First-principles data

Calculations on trigonal Bi$_4$As$_2$Se$_3$ [P$\bar{3}$m1] with r²SCAN+rVV10 (remark: without spin-orbit coupling) yield a calculated band gap of 0.49 eV. Calculations on β-CaB$_4$O$_7$ with HSE06 yield a calculated band gap of 8.59 eV. Calculations on HfNbGe [I4/mmm] with PBEsol yield a calculated band gap of 0.00 eV. With r²SCAN+rVV10, we obtain for rhombohedral CuGeAsTe [R3m] a calculated band gap of 0.00 eV. With HSE06, we obtain for SmAsO4 [I41/amd] (remark: 4f levels left out) a calculated band gap of 6.09 eV. Calculations on orthorhombic Na$_5$YO$_4$ [Pbca] with r2SCAN yield a calculated band gap of 2.96 eV. Calculations on hexagonal KZnP [P6$_3$/mmc] with r2SCAN yield a calculated band gap of 1.35 eV. With r²SCAN+rVV10, we obtain for Mg3InN [Pm-3m] a calculated band gap of 0.00 eV. Calculations on tetragonal Pd$_5$AgSi [P4/mmm] with r²SCAN+rVV10 yield a calculated band gap of 0.00 eV. Calculations on InGa2AlO6 [Pna21] with HSE06 yield a calculated band gap of 4.20 eV. With HSE06, we obtain for monoclinic Li$_2$Sn$_2$S$_3$ [C2/m] a calculated band gap of 0.71 eV. With HSE06, we obtain for tetragonal Sr$_2$CuGaO$_3$S [P4/nmm] a calculated band gap of 2.04 eV. Experiment gives it a band gap of 2.43 eV (powder, diffuse reflectance). With HSE06, we obtain for MgCuAs [Pnma] a calculated band gap of 0.45 eV. With evGW0, we obtain for tetragonal K$_2$Na$_2$OBr$_2$ [I4/mmm] a calculated band gap of 4.54 eV. Calculations on pyrite-type PtN$_2$ with HSE06 yield a calculated band gap of 2.46 eV. Calculations on rhombohedral InGe$_6$Te$_8$ [R$\bar{3}$] with r²SCAN+rVV10 yield a calculated band gap of 0.00 eV. Calculations on orthorhombic AgIn$_5$S$_8$ [Pmma] with r2SCAN yield a calculated band gap of 1.01 eV. Experiment gives AgIn5S8 (alloy, Fd-3m) a band gap of 1.79 eV (300 K, optical absorption edge). With r2SCAN, we obtain for rhombohedral LaHfN$_2$ [R$\bar{3}$m] a calculated band gap of 0.00 eV. Calculations on triclinic Y$_2$Ga$_3$Al$_3$(BO$_3$)$_8$ [P1] with r2SCAN yield a calculated band gap of 5.87 eV. Calculations on triclinic Ni$_7$RhSi$_8$ [P$\bar{1}$] with r2SCAN yield a calculated band gap of 0.00 eV. Calculations on triclinic Ag$_3$Cu$_3$P$_2$S$_8$ [P1] with HSE06 yield a calculated band gap of 2.39 eV. Measurements on Ag1.5Cu1.5PS4 (alloy, Pmn21) find a band gap of 2.37 eV (diffuse reflectance). With r2SCAN, we obtain for trigonal BaCd$_2$P$_2$ [P$\bar{3}$m1] a calculated band gap of 1.12 eV. In the lab, BaCd2P2 (P-3m1) shows a band gap of 1.51 eV (extrapolated with Varshni's formula, for 0 K, by photoluminescence). With r²SCAN+rVV10, we obtain for wurtz-stannite Cu$_2$ZnSiS$_4$ a calculated band gap of 1.81 eV. Experiment gives it a band gap of 3.04 eV (orthorhombic, wurtzite-derived). Calculations on tetragonal TlGaSe$_2$ [I4/mcm] with r²SCANh yield a calculated band gap of 1.26 eV. Experiment gives TlGaSe2 (monoclinic, C2/c) a band gap of 1.95 eV (indirect). Calculations on tetragonal BaCN$_2$ with HSE06 yield a calculated band gap of 3.81 eV. With optB86b-vdW, we obtain for monoclinic MgTlAs [P2$_1$/m] (no spin) a calculated band gap of 0.42 eV. With r2SCAN, we obtain for triclinic Zr$_8$TiNb$_7$C$_{16}$ [P$\bar{1}$] a calculated band gap of 0.00 eV. Calculations on β-Ga2O3 [C2/m] (start: r²SCAN) with GW (G0W0@r²SCAN) yield a calculated band gap of 4.78 eV. When it is measured, the band gap is 4.8 eV (β, 298 K). Calculations on weberite-type Ag2NiCrF7 [Imma] with r²SCAN+U yield a calculated band gap of 2.31 eV. With DD-r²SCANH with spin-orbit coupling, we obtain for tetragonal Zn$_2$SnS$_4$ [I$\bar{4}$] a calculated band gap of 3.01 eV. Calculations on Al2S3 [R-3c] (start: r²SCAN) with GW (G0W0@r²SCAN) yield a calculated band gap of 3.87 eV. As measured, Al2S3 (P61) has a band gap of 4.1 eV. Calculations on monoclinic Ca$_3$Ni$_3$(AsO$_4$)$_4$ [P2$_1$/c] with r²SCAN+U yield a calculated band gap of 2.62 eV.